compound, space group, case, experiment, theory, result
Nb6Fe7, R-3m, -, -, PBEsol, enthalpy of formation -0.15 eV/atom
Ti3Se4, P63/m, -, -, r²SCAN, bulk modulus B 56 GPa
InGaSeS2, Cmc21, -, -, r2SCAN+rVV10, shear modulus of elasticity 21 GPa; Young modulus 54 GPa
monoclinic HfWO₄, "P2/c, No. 13", -, -, HSE06, computed minimum direct energy gap 1.67 eV; computed band gap with SOC 1.37 eV
tetragonal Ba₄Ti₃O₁₀, "I4/mmm, No. 139", -, -, r2SCAN+rVV10, enthalpy of formation -3.43 eV/atom
Hf2Co7, Fmmm, (101) surface, -, r²SCAN, E_surf 2.42 J/m^2
Pb2MoO5, C2/m, -, "formation enthalpy = -1274 kJ/mol (298.15 K, solution calorimetry)", r²SCAN, enthalpy of formation -1.80 eV/atom
monoclinic Li₂AgF₄, "C2/c, No. 15", (001) facet, -, r²SCAN, E_surf 0.31 J/m^2
triclinic SrB₄O₆F₂, "P1̄, No. 2", -, -, r²SCAN, V/N 12.2 Å³ per atom
KLi2YI6, R3, (0001) surface, -, r2SCAN+rVV10, E_surf 0.12 J/m^2
hexagonal AlHf₄N₃, "P6₃/mmc, No. 194", -, -, r²SCAN, V/N 13.6 Å³ per atom
half-Heusler LiMgP, F-43m, -, -, HSE06, computed minimum direct energy gap 3.32 eV